Simulation summary

formula & symmetry & system & method & remark & calculated bandgap [eV] & experiment \\
\hline
delafossite YCuO₂ & R3̄m & - & HSE06 & - & 3.93 & YCuO2 (phase not stated): optical gap = 3.5 eV \\
wolframite-type GaTaO4 & P2/c & +2.4% biaxial strain in the (001) plane & rev-vdW-DF2 & - & 3.52 & unstrained GaTaO4 (P2/c): band gap = 4.61 eV (powder, diffuse reflectance) \\
TiNbMoCu5 & P4/mmm & - & HSEsol & - & 0.00 & - \\
Ga₄AlAs₃N₂ & C2 & at 8 GPa & GLLB-SC & - & 1.42 & - \\
AgAcPb2Se4 & I4/mmm & on the lattice of NaAcPb2Se4 & WC & - & 0.55 & - \\
Lu2Se3 & C2/m & - & HSE06 & - & 2.01 & - \\
Cd₃PBrI₂ & Pm & - & PBEsol+D3(BJ) & - & 1.22 & - \\
CuNiGe₃O₈ & Cm & -2.25% biaxial strain in the (100) plane, other dimensions held & HSE06 & doubtful: two programs disagree under PBEsol & 3.62 & - \\
Cu₂PS₄ & I4̄2m & - & LDA & - & 0.00 & - \\
Y₆In₂GaP₃ & C2/m & - & HSE06 & - & 0.00 & - \\
NbWVC₃ & Cm & - & HSE06 & - & 0.00 & - \\
TaIrSi & F4̄3m & -4.5% uniaxial strain along [111], other dimensions held & WC & - & 0.58 & - \\
L12 NbIr₃ & - & +1% uniaxial strain along [110] & LDA & - & 0.00 & - \\
Ba₂LaPt₃Sn₃ & R32 & - & PBEsol & - & 0.00 & - \\
ZrTa₂VSi₂ & Cm & - & HSEsol & - & 0.00 & - \\
ordered SrBr₁.₅Cl₀.₅ & P4̄m2 & - & HSE06 & - & 5.29 & - \\
ordered AuAl₀.₅Ga₀.₅S₀.₅Se₁.₅ & P1 & - & HSE06 & - & 2.06 & - \\
BaIn₂ & Imma & -1.5% biaxial strain in the (001) plane & PBEsol & - & 0.00 & - \\
ordered Cs₀.₅Rb₀.₅CaAs & P4mm & - & PBEsol & - & 1.29 & - \\
HfVW & P3m1 & on the lattice of TiVW & LAK & - & 0.00 & - \\
SrO₂ & Cmcm & -1% biaxial strain in the (001) plane & DD-RSH-CAM & - & 7.24 & - \\
VReS₃Se & P3m1 & - & HSE06+D3(BJ) & - & 0.00 & - \\
HfPtGe & P63mc & - & r²SCAN & - & 0.00 & - \\
BaTiP2O8 & P-3m1 & - & HSE06 & - & 4.15 & BaTiP2O8 (phase not stated): band gap = 3.8 eV (298 K) \\